DFT-r2SCAN run on Hg₄MgZnSeTe₅ [Cm] finished: mean atomic volume = 33 Å3/atom
vdW-DF-C09 run on Ru₂Pt [I4/mmm] finished: mean atomic volume = 14 Å3/atom
HSEsol run on HfRuCoSi [F4̄3m] finished: C44 = 101.6 GPa, largest local spin magnetic moment μ_spin = 1.411 Bohr magnetons, Poisson's ratio (Hill) = 0.322, polycrystalline longitudinal elastic wave velocity v_l = 5.523 km s⁻¹, aggregate shear-wave velocity V_S = 2.831 km s⁻¹, Debye temperature derived from elastic moduli = 394.6 K
DFT-r2SCAN run on zincblende magnesium selenide, +2.4% (111) biaxial strain finished: calculated E_gap = 3.0 eV [observed: unstrained MgSe (zincblende, F-43m): band gap 4.0 eV]
DD-r²SCANH run on Ga₄AlBN₆ [R3] finished: calculated min. direct gap = 4.666 eV
DFT-PBEsol run on ordered Mg₀.₅Hg₀.₅SnP₂ [I4̄], -1.6% [001] uniaxial strain finished: calculated min. direct gap = 0.512 eV
MS1 run on CaZn₂Al₂Se₆ [P1] finished: electron band mass = 0.26 mₑ
DFT-HSE06 run on β-beryllia, 2.5 GPa finished: calculated min. direct gap = 9.195 eV [observed: BeO (P63mc) at ambient pressure: band gap 10.59 eV (ground-state structure, not zinc-blende; at Γ)]
HSE03 run on CaPtGeSi₂ [I4mm] finished: calculated E_gap = 0.0 eV
HLE16 run on rhombohedral perovskite lanthanum gallium oxide (remark: doubtful) finished: calculated E_gap = 1.9 eV [observed: LaGaO3 (Pnma): band gap 4.4 eV]
HSE06+D3(BJ) run on TiMoS₂Te₂ [P3m1] finished: C33 = 76.18 GPa, C44 = 19.75 GPa, Poisson's ratio (Hill) = 0.243
DFT-HSE06 run on AgAlSiSe4 [I-4] finished: calculated min. direct gap = 3.384 eV
sX-LDA run on PbSnSe₂ [P4/mmm], -1.6% (001) biaxial strain finished: strain energy per atom = 7.485 meV per atom, avg. in-plane stress (+ = tension) = -2.756 GPa
HSE12s+SOC run on In3AlS6 [R3] finished: calculated E_gap = 2.1 eV
PET-OMat-S (machine-learned potential) run on CsCP [R3m] finished: compression modulus = 7 GPa
DFT-HSE06 run on Fe2PdAl3 [P-3m1] finished: compression modulus = 188 GPa
MN12-SX run on Na₃TaS₂Se₂ [Fmm2] finished: calculated E_gap = 2.7 eV
PET-MAD-S 1.6 (machine-learned potential) run on In2Al2P3As [P-4m2], -1.5% uniaxial strain along [110] (remark: without LO-TO splitting) finished: top zone-centre optical mode = 424 1/cm
mBEEF run on Hf₃Au₂ [I4/mmm] finished: mean atomic volume = 19 Å3/atom
LDA (VWN) run on Mg2CuAu4 [I4/mmm] (remark: doubtful) finished: density of states N(E) averaged over approximately E_F ± 0.2 eV = 0.342 states/eV per atom
evGW@r²SCAN run on SnSi₅ [I4̄m2], uniaxial [001] strain of +3%, laterally clamped finished: calculated E_gap = 0.9 eV
DFT-r2SCAN run on ordered Na₀.₇₅Li₀.₂₅Cl₀.₇₅Br₀.₂₅ [P4/mmm] finished: average high-frequency dielectric constant = 2.568, direction-averaged n(0) = 1.603, birefringence n_∥ − n_⊥ relative to the optic axis = 0.001
DFT-HSE06 run on ordered Cs₀.₅Rb₀.₅Al₀.₅Ga₀.₅S₂ [C2] finished: calculated E_gap = 4.3 eV
DSH run on KTlS₃ [Cmc2₁], strained +2.25% in shear between [001] and [010] finished: calculated E_gap = 2.3 eV